Compound & Symmetry & System & Functional & Result & measured \\
\hline
Nb3Rh & Pm-3n & - & r2SCAN & formation enthalpy -0.3 eV/atom & - \\
Ag1 Te1 & Pnma & - & r²SCAN+rVV10 & magnetic moment 0.0 μ_B/atom & - \\
NiAs-type NiPb & - & - & r2SCAN & formation enthalpy 0.1 eV/atom & - \\
AgTe2 & Pa-3 & - & r²SCAN+rVV10 & bulk modulus B0 50 GPa & - \\
In2 K3 Te4 & P1 & - & r²SCAN+rVV10 & crystal density 3.99 g/cc; E_compound − E_competing phases 60 meV atom⁻¹; atomization energy per atom 2.89 eV/atom & - \\
Ac1 Cr1 O4 Sr1 & I4mm & - & r2SCAN & shear modulus μ 84 GPa; Young's modulus 212 GPa & - \\
Ga3 Ni4 Si1 & R3 & - & r2SCAN & calculated energy band gap 0.0 eV & - \\
Bi2 Ni1 O12 Pb2 Ti3 & P1 & - & r²SCAN+U & bulk modulus B0 65 GPa & - \\
Hf1 O4 Sn1 & P2/c & - & HSE06 & calculated energy band gap 5.3 eV & - \\
Sb2 Sn1 Te4 & R-3m & - & r²SCAN+rVV10 & bulk modulus B0 33 GPa & bulk modulus 31.6 GPa (300 K, high-pressure powder XRD) \\
Al1 C3 Zr4 & P6_3/mmc & Be interstitial & r2SCAN & single-atom beryllium binding energy in the host 0.59 eV; excess volume of the cell with one added Be atom over the pristine cell 0.1 Å³; change in total magnetic moment of the cell on adding one Be atom 0.00 μ_B & - \\
Ag2 Hg1 S4 Si1 & I-42m & - & derived from HSE06, and from the study of doping limits (r²SCAN, against HSE06's band edges) & energy difference between the n-type and p-type doping limits 0.73 eV & - \\